Simulation summary

Crystal; Space group; Functional; Cell volume per atom [Å³/atom]; expt.
Cu2Pd5Pt; #139; DFT-HSE06; 14.2; -
PdSnZr; #216; DFT-PBEsol; 20.9; volume = 21.05 Å³/atom (diffraction)